Calculations on TiZrSeS5 [Pm] with PBE+D3(BJ) (remark: doubtful) yield an electron effective mass of 0.37 m_e.

Calculations on C [Fd-3m] with HSE06 yield a calculated widest gap near the Fermi level of 5.365 eV and a calculated gap between filled and empty levels of 5.365 eV. Experiment gives it a band gap of 5.5 eV (diamond, 298 K).

With TPSS, we obtain for the sodium manganese telluride Na6MnTe4 [P63mc] a largest spin moment on one atom of 4.176 μB.

Calculations on nitrogen at the sulfur position (site 2 of 5) in cadmium zinc sulfide CdZn4S5 [R3m] (with 20% nitrogen) with LDA (remark: doubtful: the moment doesn't fit the electron count, so bands are partly filled on this k-mesh) yield a net spin moment of the cell of 0.848 μB and a largest spin moment on one atom of 0.723 μB.

Calculations on a neutral Ge-on-Si antisite (site 3 of 3) in GeSi3C3Sn [P3m1] (32-atom cell) with PBE yield a density of states within about 0.4 eV of the Fermi level of 0.127 states/eV per atom.

Calculations on PdNi5 intermetallic [C2/m] with EAM (force field) yield a volume of 11.7 Å³/atom.

With RPBE, we obtain for indium at the cadmium position in sphalerite-type CdSe (1/16 substitution) (remark: doubtful: it includes the strain energy of another functional's geometry) a substitution energy of 0.61 eV.

Calculations on the titanium molybdenum silicide Ti2MoSi6 [C222] with r²SCAN+rVV10 yield a density of states within about 0.4 eV of the Fermi level of 0.288 states/eV per atom.

Calculations on the indium gallium nitride In3GaN4 [Cm] with PBE yield a volume of 14.9 Å³/atom.

With PBEsol, we obtain for B2 YMg a formation energy of -0.10 eV/atom. Experimentally, it has a formation enthalpy of -25.3 kJ/mol (by calorimetry).

Calculations on the palladium chromium antimonide PdCrSb2 [P-3m1] with PBEsol yield a lattice constant a of 4.088 Å, a lattice constant c of 5.518 Å, a density of 8.359 g/cm³, a mean distance to the nearest neighbour of 2.727 Å and a shortest distance between two atoms of 2.721 Å.

With HSE06@PBE, we obtain for the potassium yttrium sulfide KYS2 [R-3m] a calculated band gap of 3.41 eV. When KYS2 (R-3m) is measured, the band gap is 4.01 eV (doped, band edge in photoluminescence excitation).